First-principles data

compound; symmetry; system; functional; remark; result; expt.
TiZrLaKO6; I-4, No. 82; +1.5% equibiaxial strain in (001); PET-MAD-S 1.6 (machine-learned potential); -; V/N 13.1 A^3/atom; -
NbLaBa2O6; C2/m, No. 12; -1.6% equibiaxial strain in (010); DFT (r2SCAN); -; conduction-band effective mass 0.81 m₀; -
Zn6CdCaS8; P-42m, No. 111; -; DFT (LDA); -; conduction-band effective mass 0.17 m₀; -
Ge2BiSb3Te8; Pm, No. 6; sheared by +4.5% between the [100] and [010] axes; DFT (PBEsol); -; "strain energy 4.478 meV per atom; shearing stress (τ) 0.850 GPa"; -
ZnCdSeTe; Pmm2, No. 25; -; PBE+D3(BJ); without LO-TO splitting; maximum zone-center phonon frequency (no LO-TO splitting) 186 cm⁻¹; -
Mn2P (dimanganese phosphide); P-62m, No. 189; in the ferromagnetic phase; DFT (PBE); -; V/N 11.6 A^3/atom; Mn2P (P-62m): volume = 12.26 Å³/atom (diffraction)
Al2CuRu; Cmmm, No. 65; -; PET-MAD-S 1.6 (machine-learned potential); -; lowest ω_opt(Γ) (< 0 if imaginary) 104.0 cm⁻¹; -
Sn2CaSrO6; I-42m, No. 121; -; DFT (r2SCAN); doubtful; directionally averaged hole effective mass (harmonic mean) 1.612 m₀; -
MoWSTe3; P3m1, No. 156; sheared by +2.4% between the [11-20] and [0001] axes; rVV10; -; lowest ω_opt(Γ) (< 0 if imaginary) 20.92 cm⁻¹; -
W2ReO9; P-3m1, No. 164; uniaxial strain ε = -2% along [11-20]; DFT (PBE); -; V/N 13.8 A^3/atom; -
AlGa2InO6; R3, No. 146; +1% equibiaxial strain in (0001); DFT (PBE); -; calculated band gap Eg 2.22 eV; -
OsSbSe; P21/c, No. 14; +2.4% equibiaxial strain in (001); DFT (PBEsol); doubtful; conduction-band effective mass 0.60 m₀; -
rutile titanium dioxide; P42/mnm, No. 136; uniaxial strain ε = +2% along [001]; DFT (PBE); -; V/N 10.7 A^3/atom; unstrained TiO2 (P42/mnm): volume = 10.41 Å³/atom (diffraction)
Ni3CoSiGe3; Pm, No. 6; -; DFT (PBEsol); -; electronic DOS in a window of about ±0.2 eV centered on the Fermi energy 0.322 states/eV per atom; -
Cs2SnBr6 (cesium hexabromostannate); Fm-3m, No. 225; -; DFT (PBE); -; lowest ω_opt(Γ) (< 0 if imaginary) 22.22 cm⁻¹; -
Ge3Si; R3m; -; DFT (PBE); -; "lattice parameter a 4.014 angstrom; c lattice constant 19.66 angstrom; D_calc 4.465 g cm⁻³; average nearest-neighbor distance ⟨dNN⟩ 2.441 angstrom"; -